Simulation summary

crystal, symmetry, functional, result, experimental value
NaF, R3m, DD-r²SCANH, theoretical band gap 12.9 eV, "NaF (rock-salt, Fm-3m): band gap 12.0 eV (approximate)"
B4CaCdIr4, "F222, #22", r²SCAN, cell volume per atom 14 Å³ per atom, -
mercury(II) selenide, "R-3, #148", r²SCAN+rVV10, formation energy from the elements -0.2 eV per atom, "HgSe (sphalerite, F-43m): formation enthalpy -59.413 kJ/mol (298 K)"
LiSTeY, "R3m, #160", HSE, formation energy from the elements -1.7 eV per atom, -
CoPS, Pmn21, r²SCAN, bulk modulus B0 158 GPa, -
1T-hafnium(IV) sulfide, -, r²SCAN+rVV10, theoretical band gap 1.3 eV, band gap 1.96 eV
As2Mg2O5, "C2/c, #15", GGA-PBE, formation energy from the elements -1.9 eV per atom, -
MnO3Rb3, "C2/m, #12", r²SCAN, theoretical direct band gap 1.01 eV, -
Ca2P4Si, "I-42d, #122", r²SCAN, cell volume per atom 22 Å³ per atom, -
Br5Cs2NbO, "I4mm, #107", r²SCAN, crystal density 4.08 g/cm^3; formation energy ΔEcp relative to the most competing phases -8 meV atom⁻¹; E_coh 3.73 eV per atom, -
AlBeInTe4, "I-4, #82", r²SCAN, cell volume per atom 31 Å³ per atom, -
monoclinic silver orthovanadate, -, r²SCAN, cell volume per atom 15 Å³ per atom, "volume 14.55 Å³/atom (153 K, diffraction)"